Computed values

r²SCAN+U+rVV10 gives trigonal Mn2NaCs3I9 in P-3m1 a site moments (Mn) of 4.46 μB.

r²SCAN gives monoclinic Pd2CoLa6 in P21/c (remark: metallic, and in good metals electrons carry most of the heat) a bulk over shear modulus of 2.93, a longitudinal sound speed of 2.70 km/s, a transverse sound speed of 1.31 km/s, a mean sound speed of 1.47 km/s, a Debye temperature of 140 K and a minimum lattice thermal conductivity of 0.30 W/(m K).

r²SCAN+U+rVV10 gives cubic MnCsCl3 a Neel temperature of 84 K, a mean field temperature of 122 K, a Curie Weiss temperature of -153 K, a magnon bandwidth of 13 meV and a fastest magnon speed of 5.6 km/s. Experimentally, MnCsCl3 (R-3m) has a Néel temperature of 67 K. Experimentally, MnCsCl3 (trigonal, R-3m) has a Curie-Weiss temperature of -145 K.

r²SCAN predicts that orthorhombic RuGdGe in Pnma has a net magnetic moment of 2.44 μB per atom.

r²SCAN+rVV10 predicts that monoclinic ordered Mg0.5Hg0.5Se in P21/m has a mean Bader basin volume (Mg) of 6.2 Å³, a mean Bader basin volume (Hg) of 25.6 Å³ and a mean Bader basin volume (Se) of 32.6 Å³.

r²SCAN shifted to the HSE06 gap predicts that rutile ZnF2 in P42/mnm has a refractive index at long wavelengths of 1.50, an electronic permittivity of 2.25, a refractive index at 589 nm of 1.51, a birefringence at long wavelengths of 0.024, a birefringence at 589 nm of 0.024 and a Abbe number of 88. In experiments on ZnF2 (P42/mnm), the refractive index is 1.497 (rutile, single crystal).

r²SCAN gives orthorhombic ZnPtLaCa in Amm2 an interband ε2 (3 eV) of 8.7 and an interband ε2 (5 eV) of 5.0.

r²SCAN + SOC gives Na3Ag3Sb2 in R-3m a valence spin splitting of 0.00 meV, a valence spin splitting coefficient α of 0.00 eV Å, a conduction spin splitting of 0.00 meV and a conduction spin splitting coefficient α of 0.00 eV Å.